Computed values

formula, space group, case, functional, remark, volume [Å³ per atom], measured
SrCu2O2, I41/amd, +1% biaxial strain in the (001) plane, PET-OMat-S (machine-learned potential), -, 15, -
InAgO, "P4/mmm, tetragonal", -, LDA, -, 16, -
α-lithium metaaluminate, -, (0001)-plane biaxial strain: -1.2%, rigid-ion Morse (force field), -, 8, "unstrained LiAlO2 (P41212): volume 10.43 Å³/atom (345 K, diffraction)"
orthorhombic ZnSnN2, Pna21, -, PET-MAD-S 1.6+D3(BJ) (machine-learned potential), -, 13, -
Ba3ZrTi2O9, "P4mm, tetragonal", at 15 GPa, r2SCAN, -, 13, -
K2PdAs2, Cmcm, -, r2SCAN, -, 28, -
SrPbTi2O6, P4/mmm, -2.4% biaxial strain in the (001) plane, PET-OMAD-S (machine-learned potential), -, 12, -
cubic Sc2O3, Ia-3, -, PBEsol, -, 12, "volume 11.89 Å³/atom (296 K, diffraction)"
silicon dioxide (SiO2), "I-42d, tetragonal", -, PBE, -, 15, "SiO2 (P3221): volume 12.56 Å³/atom (298 K, diffraction)"
A15 Nb3Ga, -, -, PBEsol, -, 17, volume 17.21 Å³/atom (diffraction)
GeZrO4, "Cmmm, orthorhombic", uniaxial strain ε = -1% along [010], rigid-ion Morse (force field), -, 11, unstrained GeZrO4 (I41/a): volume 10.41 Å³/atom (diffraction)
La2CrN2O2, "P-6m2, hexagonal", at 3 GPa, PBEsol, -, 14, -
barium hydride (BaH2), "Fm-3m, cubic", -, r2SCAN, -, 21, BaH2 (Pnma): volume 18.54 Å³/atom (diffraction)
spinel nickel cobalt sulfide, -, uniaxial strain ε = +3% along [001], PET-OMat-S (machine-learned potential), -, 15, -
TaHfC, "P3m1, trigonal", -, PBEsol, -, 15, -
ZrPtSe4, "P2/m, monoclinic", at 3 GPa, GFN1-xTB (tight binding), doubtful: it relaxed to a cell whose proportions differ from the given one's by over 8%, 20, -